DFT results

PBEsol+SOC run on tetragonal CuNi4Pt3 [I4/mmm], at 15 GPa (remark: doubtful) finished: magnetic moment = 0.1 μB per atom
HSE06 run on tetragonal CrTi2N3 [I4/mmm], (001) in-plane biaxial strain of -2.25%, no out-of-plane cell relaxation finished: magnetic moment = 0.3 μB per atom
HSEsol run on monoclinic Cr2CuS4 [P2/m] finished: magnetic moment = 0.7 μB per atom; vs expt.: Cr2CuS4 (spinel, Fd-3m): saturation moment per atom = 0.657 μB (4.5 K)
PBEsol run on tetragonal SnNd2LaO [P4/mmm], -2% equibiaxial strain in (001) (remark: doubtful: the cells may be in different spin or electronic states, so their differences needn't come from the stated change) finished: magnetic moment = 1.6 μB per atom
r2SCAN run on rhombohedral Co7Mo3W2Nb [R3m], -1.2% equibiaxial strain in (0001) finished: magnetic moment = 0.8 μB per atom
LDA run on BaIrF6 [R-3m] finished: magnetic moment = 0.1 μB per atom
r2SCAN run on hexagonal Co3U2Si [P63/mmc] finished: magnetic moment = 0.4 μB per atom
PBEsol run on cubic NiNaF3 [Pm-3m] finished: magnetic moment = 0.0 μB per atom; vs expt.: NiNaF3 (phase not stated): saturation moment per atom = 0.0118 μB (in a saturating field, 77 K, weak ferromagnetic moment of canted antiferromagnet)
r2SCAN run on rhombohedral W2NiLa2Sr2O12 [R-3m] finished: magnetic moment = 0.1 μB per atom; vs expt.: W2NiLa2Sr2O12 (R-3): saturation moment per atom = 0.1016 μB (powder, 2 K, SQUID saturation magnetization)
BEEF-vdW run on rhombohedral MnV3Zn2O8 [R-3m], +1.5% equibiaxial strain in (0001) finished: magnetic moment = 0.7 μB per atom
LMBJ run on double perovskite PtCoLa2O6, FM finished: magnetic moment = 0.3 μB per atom
r2SCAN run on rhombohedral IrCsF6 [R-3m], [0001] axis strained uniaxially by +1.5% finished: magnetic moment = 0.2 μB per atom
r2SCAN run on orthorhombic Fe2Ti2Zr2As3 [Imm2] finished: magnetic moment = 0.5 μB per atom
r2SCAN run on Fe3Ge [Pm-3m], +2% uniaxial strain along [001], other dimensions held finished: magnetic moment = 2.0 μB per atom; vs expt.: unstrained Fe3Ge (cubic, Pm-3m): saturation moment per atom = 1.65 μB
r2SCAN run on tetragonal HfVS4 [I-4], AFM, alternating (110) planes finished: magnetic moment = 0.0 μB per atom
MS-PBEl run on tetragonal ordered Mg0.5Cd0.5CoNiIn [P-4m2], at 8 GPa finished: magnetic moment = 0.3 μB per atom